{"formula": "(001) cubic BiNaSe2 surface", "sg": "Fd-3m, no. 227", "case": "t_film = 9.1 Å", "xc": "GGA-PBE", "mean nearest-neighbour distance [angstrom]": 2.898, "slab thickness between the outermost nuclei [angstrom]": 6.071, "minimum nearest-neighbour distance [angstrom]": 2.775}
{"formula": "(110) GaSb surface", "case": "t_film = 13.2 Å", "xc": "GGA-PBE", "electron affinity [eV]": 4.09, "experiment": "electron affinity 4.06 eV (single crystal, (110) face, photoelectric threshold minus gap)"}
{"formula": "graphite (C)", "sg": "P63/mmc", "case": "sheet, 2 layers", "xc": "LDA", "work function [eV]": 4.73, "experiment": "C (graphene, P63/mmc): work function 4.39 eV (monolayer, threshold X-PEEM)"}
{"formula": "(110) B1 BaTe surface", "case": "t_film = 4.9 Å", "xc": "GGA-PBEsol", "E_vac − E_VBM [eV]": 4.44, "experiment": "BaTe (cubic, Fm-3m): ionisation energy 4.8 eV (298 K, photoelectric threshold)"}
{"formula": "tetragonal Ta2SrBaO6", "sg": "P4/mmm, no. 123", "case": "chlorine atom occupying an oxygen lattice site (site 1 of 3), site fraction 1/24", "xc": "r2SCAN+D3(BJ)", "mean density of states in a window of roughly ±0.4 eV centred on EF [states/eV per atom]": 0.251}
{"formula": "trigonal W3NbSSe7", "sg": "P3m1, no. 156", "xc": "rev-vdW-DF2", "lattice parameter a [angstrom]": 3.320, "cell parameter along the c axis [angstrom]": 25.88}
{"formula": "ZrPt3Si4", "sg": "Pm", "case": "As substituting for Si (site 3 of 4), 1 in 16", "xc": "r²SCAN", "substitution energy E_sub [eV]": 0.16}
{"formula": "monoclinic GaIn3Se3S", "sg": "Cm, no. 8", "xc": "r2SCAN+D4", "effective mass of electrons [m_0]": 0.15}
{"formula": "(0001) β-Ge3N4 surface", "sg": "P6_3/m, no. 176", "case": "t_film = 6.2 Å", "xc": "GGA-PBE", "specific surface energy [J m⁻²]": 1.86}
{"formula": "Ta2O5", "sg": "Cmmm", "case": "(110) surface, 3.7 Å film", "xc": "GGA-PBE", "theoretical band gap [eV]": 2.87, "experiment": "bulk Ta2O5 (phase not stated): band gap 4.0 eV (approximate)"}
{"formula": "(001) marcasite CrSb2 surface", "case": "t_film = 6.3 Å", "xc": "GGA-PBE", "mean density of states in a window of roughly ±0.2 eV centred on EF [states/eV per atom]": 0.543, "spin polarization around the Fermi energy [%]": 2.61, "maximum local spin moment [μ_B]": 3.896}
{"formula": "(001) B33 NiZr surface", "sg": "Cmcm, no. 63", "case": "t_film = 8.1 Å", "xc": "GGA-PBE", "mean density of states in a window of roughly ±0.2 eV centred on EF [states/eV per atom]": 0.966}